Computed values

Ruddlesden-Popper Mn2K3F7
functional: HSE06 hybrid DFT
ΔE_f: -2.92 eV/atom

barium digermanate (BaGe2O5) (P2_1/c)
functional: r²SCANh
low-frequency dielectric constant: 9.4

(110) RhBiTe surface (P2_13)
functional: r²SCAN+rVV10
surface formation energy: 1.24 J/m²

(20-1) TiZr2N2 surface (C2/m)
functional: r2SCAN meta-GGA
E_vac − E_F: 2.97 eV

ordered Mg0.5Cd0.5S (Pmn2_1)
functional: r²SCAN+rVV10
largest eigenvalue of κ_lat (r2SCAN, phonon BTE, T = 300 K): 9.76 W/(m·K)

barium zincate (BaZnO2) (P3_121)
functional: PBE0
volume per atom: 16.8 Å³/atom
experiment: volume = 17.00 Å³/atom (diffraction)

Zn2Si3O8 (P4_332)
functional: HSE06, on the structure from r²SCAN, of the electrons alone, at long wavelengths
n (HSE06): 1.774
birefringence Δn calculated with HSE06: 0.000

double perovskite IrCaBa2O6
functional: r2SCAN meta-GGA
volume per atom: 14.7 Å³/atom
experiment: volume = 14.63 Å³/atom (298 K, diffraction)